Computed values

Task: estimate the rVV10 result for Heusler AlHfNi2 (Fm-3m, no. 225).
Answer: unit-cell edge length a 6.115 Å
Measurements on AlHfNi2 (Fm-3m) find a = 6.08 Å.

Q: What does AM05 give for BaHgS2 (Pmc2_1, no. 26)?
A: The unit-cell edge length a is 4.220 Å, the cell parameter along the b axis is 14.327 Å and the cell parameter along the c axis is 7.325 Å.
Experiment gives it a = 4.217, b = 14.409, c = 7.335 Å (296 K, diffraction, on the paper's own axes).

Task: estimate the rVV10 result for diaspore (aluminum oxide hydroxide).
Answer: unit-cell edge length a 9.542 Å, cell parameter along the b axis 2.884 Å and cell parameter along the c axis 4.446 Å
As measured, it has a = 9.421, b = 2.845, c = 4.401 Å (diffraction, on the paper's own axes).

Task: estimate the r²SCAN+D4 result for cubic calcium titanium oxide.
Answer: unit-cell edge length a 3.845 Å
In the lab, CaTiO3 (Pm-3m) shows a = 3.81 Å (E2_1 (perovskite type)).

Task: estimate the AM05 result for hexagonal chromium(I) hydride (P6_3/mmc, no. 194).
Answer: unit-cell edge length a 2.643 Å and cell parameter along the c axis 4.294 Å
In the lab, it shows a = 2.727 Å (hcp).

Q: What does LAK give for rocksalt barium sulphide?
A: The unit-cell edge length a is 6.476 Å.
In experiments on it, a = 6.37 Å (rocksalt, 298 K).

Task: estimate the optB86b-vdW result for Y-124 (Ba2YCu4O8) (Cmmm, no. 65).
Answer: unit-cell edge length a 3.887 Å, cell parameter along the b axis 27.012 Å and cell parameter along the c axis 3.838 Å
Measurements on Ba2YCu4O8 (Cmmm) find a = 3.868, b = 27.15, c = 3.834 Å (11 K, diffraction, on the paper's own axes).

Q: What does LAK give for Na2S6Sn2Zn (Fdd2, no. 43)?
A: The unit-cell edge length a is 13.133 Å, the cell parameter along the b axis is 24.057 Å and the cell parameter along the c axis is 7.304 Å.
Measurements on Na2S6Sn2Zn (Fdd2) find a = 12.951, b = 23.58, c = 7.285 Å (293 K, diffraction, on the paper's own axes).